Pb₂HgBr₄ (110) surface in C2/m, 8.4 Å slab by HSEsol -> conduction band minimum below the vacuum level 3.2 eV
Co8N in Fm-3m by r²SCAN (remark: doubtful: it includes the strain energy of another functional's geometry) -> ΔH_f 0.1 eV per atom
C49 ZrSi₂, Fe_Si (next to 2 Si and 6 Zr), 1 of 36 replaced by AM05 -> density of states within about 0.4 eV of the Fermi energy 0.271 states/eV per atom, spin polarization ratio near the Fermi energy -7.21 %, net spin magnetisation per cell 3.109 μ_B, maximum site-projected spin moment 2.464 μ_B
NiRuTi₂Sb₂ (110) surface in I-42d, 4.2 Å slab by HSE06 -> ionization potential (IP) 4.4 eV
ZrCoSi2 in Immm, Nb substituting for Zr (14-fold site), 1 in 8 by PET-OMat-S (machine-learned potential) -> energy of substitution 1.6 eV
Ni2AuCu8 in C2/m by EAM (force field) -> atomic volume 12 Å3/atom
Zn₄SSe₃ in P-4m2, Cu_Zn (next to 4 Se), 1 of 16 replaced by PET-OMat-S (machine-learned potential) -> energy of substitution 1.3 eV
wolframite-type TaScO₄, Lu_Sc, 1 of 4 replaced by HSE06 -> calculated largest gap near E_F 5.856 eV, calculated energy gap between occupied and unoccupied states 5.856 eV
LuSi2NbO8 in I-4, Sb substituting for Si (site 2 of 2), 1 in 8 by r2SCAN+D3(BJ) -> net spin magnetisation per cell 1 μ_B, maximum site-projected spin moment 0.158 μ_B
ZrScPSe in R3m, Seᵢ×, calculated in a cell of 52 atoms by SCAN+rVV10 -> density of states within about 0.4 eV of the Fermi energy 0.344 states/eV per atom
Hg₄CdSSe₄ (100) surface in I-4m2, 8.6 Å slab by LDA -> conduction band minimum below the vacuum level 4.9 eV
FeBaTeO₆ in P312 by PBEsol (remark: doubtful) -> incompressibility 101 GPa
LaHCl2 in R3m, sheet, 2 layers by HSE06+D3 -> ionization potential (IP) 8.4 eV
Rb2NiSb2 in Cmcm, (100) surface, 14.7 Å film by HSE06 -> calculated band-gap energy 1.0 eV
Al₅Ni₂Nb (100) surface in I4/mmm, 3.9 Å slab by r2SCAN+rVV10 (remark: doubtful: it includes the strain energy of another functional's geometry) -> γ_surf 2.1 J/m²
PtRhLa₂P₂ in P3m1 by r²SCAN -> lattice parameter a 4.172 Å, unit-cell parameter c 8.327 Å
In₂Y₆NO in Fm-3m, S_N, x_S = 14.3% by HISS -> density of states within about 0.4 eV of the Fermi energy 0.432 states/eV per atom
Ag₃TeS₃ (001) surface in P2₁/m, 8.1 Å slab by optB88-vdW -> γ_surf 0.5 J/m²
hexagonal YH₃O₃ (0001) surface, 3.5 Å slab by vdW-DF3-opt1 -> conduction band minimum below the vacuum level 1.7 eV
Pd₂W (100) surface in Immm, 4.1 Å slab by LDA -> electron work function 4.9 eV
Mg4Zn3O7 in R3m, Ag substituting for Mg (site 3 of 4), 25% Ag by PBEsol -> net spin magnetisation per cell 0.962 μ_B, maximum site-projected spin moment 0.346 μ_B
AlGa₂Mn₃ (100) surface in Cmmm, 7.6 Å slab by HSE06 (remark: doubtful) -> density of states within about 0.2 eV of the Fermi energy 0.306 states/eV per atom, spin polarization ratio near the Fermi energy -32.77 %
MgZrIn6 in P4/mmm, Cu substituting for Mg, 1 in 4 by LDA (remark: doubtful: it includes the strain energy of another functional's geometry) -> energy of substitution 0.9 eV
HfSeTe in Cm, 2D form, thickness of 2 layers by HSE06+D3(BJ) (remark: doubtful: this k-mesh is coarse for a metal) -> conduction band minimum below the vacuum level 4.7 eV
HfAuZn4 in P6/mmm, neutral Zn-on-Hf antisite, 36-atom cell by r²SCAN -> average nearest-neighbor outward relaxation at the defect site -0.049 Å, largest displacement of a host atom 0.069 Å
RhCrTi₂ (110) surface in P4/mmm, 10.6 Å slab by LDA (remark: doubtful) -> electron work function 4.7 eV
AlNi₄, (001) thin film, thickness ≈ 7 Å, Mo substituted for the outermost Al by r²SCAN -> density of states within about 0.2 eV of the Fermi energy 1.010 states/eV per atom
NiLaP in P6₃/mmc, Se_P, 1 of 12 replaced by r²SCAN -> lattice parameter a 4.021 Å, unit-cell parameter c 16.53 Å, average bond length at the dopant site (3 nearest neighbors) 2.443 Å, volume change per atom 0.607 %
NbYO₄ in P2/c, Nb_Y×, calculated in a cell of 24 atoms by PBEsol+DMFT -> max. long-lived d moment (PM state) 0.892 μ_B, largest unscreened (instantaneous) d-shell local moment 1.511 μ_B
TiO₂-II, Hf_Ti, 1 of 16 replaced by BLYP -> calculated largest gap near E_F 2.730 eV, calculated energy gap between occupied and unoccupied states 2.730 eV; vs observed: TiO2 (Pbcn): band gap 3.18 eV (powder, nanostructure, valence-loss EELS and UV-VIS diffuse reflectance)
AlGa₂InSe₆ (110) surface in C2/c, 8.4 Å slab by PBEsol -> γ_surf 0.3 J/m²
Sn2SSe3 in Pmn21, sheet, 2 layers by HSEsol (remark: doubtful) -> conduction band minimum below the vacuum level 5.1 eV